LDA predicts that the (100) surface of In2GaP3 (space group I-4m2) (4.0 Å film) has a VBM depth below vacuum of 5.52 eV.

PBE gives the (100) facet of tetragonal AlNO4 (space group No. 82) (d_slab = 6.9 Å) a VBM depth below vacuum of 6.92 eV.

optB88-vdW gives the (100) surface of Cd5Se4Te (space group I-4m2) (6.7 Å film) a VBM depth below vacuum of 5.49 eV.

RPBE gives the (110) facet of indium(III) antimonide (d_slab = 6.8 Å) a VBM depth below vacuum of 4.33 eV. In the lab, the (110) surface of InSb (F-43m) shows an ionisation energy of 4.77 eV (single crystal, (110) face, 300 K, p-type, 5e14 cm-3, photoelectric emission).

PBEsol predicts that the (110) facet of rocksalt barium telluride (d_slab = 7.5 Å) has a VBM depth below vacuum of 3.64 eV. In experiments on BaTe (cubic, Fm-3m), the ionisation energy is 4.8 eV (298 K, photoelectric threshold).

HSE06@PBE predicts that the (11-20) facet of rhombohedral Zn2STe (space group No. 160) (d_slab = 4.0 Å) has a VBM depth below vacuum of 6.36 eV.

PBEsol predicts that the (11-20) facet of trigonal AlBN2 (space group No. 156) (d_slab = 4.3 Å) has a VBM depth below vacuum of 4.97 eV.

PBE+D3 predicts that a 2D sheet of Sb4S3Te3 (remark: doubtful) has a VBM depth below vacuum of 5.98 eV.

HSE06@PBE gives a 2D sheet of monoclinic CdGeI4 (space group No. 6) (number of layers: 3) (remark: doubtful: the step to a band edge, which was taken from another method's bands, may not hold here) a VBM depth below vacuum of 6.29 eV.

PBEsol gives the (110) facet of tetragonal Pb3SSeTe (space group No. 107) (d_slab = 9.3 Å) a VBM depth below vacuum of 4.43 eV.

PBE gives the (100) facet of orthorhombic InAl2P3 (space group No. 36) (d_slab = 17.9 Å) a VBM depth below vacuum of 5.62 eV.

rev-vdW-DF2 gives a sheet of H2NiO2 (space group P-3m1) (3 layers) a VBM depth below vacuum of 2.60 eV.

rev-vdW-DF2 gives a sheet of SnSSe (space group C2/m) (1 layer) a VBM depth below vacuum of 6.29 eV.

HSE06@PBE gives the (11-20) facet of wurtzite SiGe (space group No. 186) (hydrogen-terminated film, 3.9 Å thick) a VBM depth below vacuum of 5.95 eV.

PBEsol gives the (11-20) facet of trigonal InAl2Sb3 (space group No. 156) (d_slab = 4.4 Å) a VBM depth below vacuum of 5.05 eV.

LDA predicts that the (010) facet of monoclinic Sn2CdSeTe2 (space group No. 11) (d_slab = 6.6 Å) has a VBM depth below vacuum of 5.12 eV.

optB88-vdW gives a 2D sheet of monoclinic W2S3Se (space group No. 12) (1L nanosheet) (remark: doubtful) a VBM depth below vacuum of 5.72 eV.

PBE predicts that the (10-10) facet of zinc(II) oxide (d_slab = 11.2 Å) has a VBM depth below vacuum of 5.81 eV. When the (10-10) surface of ZnO (P63mc) is measured, the ionisation energy is 7.82 eV ((10-10) face).

PBEsol gives the (11-20) facet of rhombohedral CdMnSe2 (space group No. 160) (d_slab = 8.6 Å) a VBM depth below vacuum of 4.88 eV.

PBEsol gives a (11-20) thin film of strontium nitride fluoride (t_film ≈ 8 Å, surface ∥ parent {110}_cubic, outermost F → H) a VBM depth below vacuum of 2.43 eV.

LDA predicts that the (11-20) facet of trigonal GaAlN2 (space group No. 156) (d_slab = 9.5 Å) has a VBM depth below vacuum of 6.14 eV.

rSCAN predicts that a 2D sheet of Sn3SSe3Te2 (remark: doubtful) has a VBM depth below vacuum of 5.84 eV.

LDA gives the (11-20) facet of rhombohedral TlSbPBr (space group No. 160) (d_slab = 4.0 Å) a VBM depth below vacuum of 4.89 eV.

PBE gives the (11-20) facet of rhombohedral CdZnSeTe (space group No. 160) (d_slab = 15.3 Å) a VBM depth below vacuum of 5.42 eV.